Calculated properties

DFT-PBEsol run on rutile titania, +1.5% isotropic strain within the (001) plane (remark: without LO-TO splitting) finished: top zone-centre optical mode = 769 cm-1; vs observed: unstrained TiO2 (rutile, P42/mnm): highest zone-centre phonon = 826 cm⁻¹ (Raman-active B2g mode)
DFT-PBEsol run on Ba2ZrNbO6 in Fm-3m (remark: without LO-TO splitting) finished: top zone-centre optical mode = 742 cm-1
DFT-PBE run on Y2CuMn3Ge4 in Pmm2 finished: maximum spin magnetic moment on a single atom = 2.980 μB
PBE+D3(BJ) run on GeSi4C5 in Cm, external pressure of 4 GPa finished: calculated energy gap = 1.40 eV
GFN1-xTB (tight binding) run on ω-titanium, +3% isotropic strain within the (10-10) plane finished: average volume per atom = 18.8 Å^3/atom; vs observed: unstrained Ti (P63/mmc): volume = 17.66 Å³/atom (diffraction)
DFT-PBE run on BaNi2As2 in I4/mmm, lattice parameters set to BaMo2As2 values finished: mean nearest-neighbor separation = 2.633 Å, average of the 8 shortest interatomic distances from the Ni site = 2.586 Å
DFT-r2SCAN run on Rb2LiVS4 in Fddd finished: heat of formation = -1.40 eV/atom
r2SCAN+SOC run on SnWO5 in Pmc21, +1% uniaxial strain along [001] finished: calculated energy gap = 1.65 eV
DFT-PBEsol run on CaCdZnSb2 in P3m1, -1% isotropic strain within the (0001) plane finished: ε⊥ (normal to the (0001) plane) = 0.794 %
DFT-r2SCAN run on Zn2SSe in P3m1, +2% biaxial strain in the (0001) plane (remark: without LO-TO splitting) finished: top zone-centre optical mode = 299 cm-1
revPBE run on C15 HfZn2 in Fd-3m, +1.5% shear strain between [001] and [110] finished: density of states within about 0.2 eV of the Fermi energy = 1.111 states/eV per atom
DFT-r2SCAN run on In3P2As in P3m1 finished: lowest q = 0 optical phonon frequency ν_opt (minus sign if imaginary) = 44.73 cm-1
SevenNet-0 (machine-learned potential) run on Al4P2AsSb in Pmm2, under uniaxial strain of +1.5% in the [001] direction finished: strain-induced change in total energy = 1.090 meV/atom, longitudinal stress in uniaxial tension (+) or compression (−) = 1.011 GPa
DFT-PBEsol run on CoNi2Si6 in Immm, external pressure of 2.5 GPa finished: average volume per atom = 12.5 Å^3/atom
PET-OMat-S (machine-learned potential) run on In6N5P in Cm finished: K0 = 103 GPa
DFT (LDA) run on ScGaAl2O6 in R3 finished: calculated energy gap = 4.55 eV
DFT (LDA) run on CdSnS3 in R3m, +3% uniaxial strain along [1-100] finished: average volume per atom = 20.8 Å^3/atom
PBE+U run on Ag2Mn3NbO8 in C2/m finished: calculated gap between occupied and unoccupied bands at the sampled k-points (may overestimate the band gap, reported as 0 below 0.1 eV) = 0.00 eV
PET-MAD-S 1.6 (machine-learned potential) run on ZnCd5Te6 in P31m, +1% isotropic strain within the (0001) plane finished: strain-induced change in total energy = 1.364 meV/atom, average in-plane stress (tensile positive) = 0.657 GPa
PBE+D3(BJ) run on TiSnS3Se in P3m1 finished: heat of formation = -0.89 eV/atom
DFT-r2SCAN run on CdMnO2 in R-3m, -2.4% isotropic strain within the (0001) plane finished: maximum spin magnetic moment on a single atom = 4.491 μB
PBE+D3(BJ) run on WMo2ReS8 in P3m1 finished: average volume per atom = 17.2 Å^3/atom
DFT-PBE run on MoReSe4, freestanding sheet finished: mean nearest-neighbor separation = 2.525 Å, thickness d from the bottommost to the topmost atom = 3.575 Å, unit-cell parameter a = 3.251 Å, b = 5.788 Å, average of the 3 shortest interatomic distances from the Se site = 2.549 Å
DFT-PBEsol run on AgIn in P-6m2, +2% uniaxial strain along [11-20] finished: density of states within about 0.2 eV of the Fermi energy = 0.294 states/eV per atom, strain-induced change in total energy = 1.273 meV/atom, longitudinal stress in uniaxial tension (+) or compression (−) = 0.903 GPa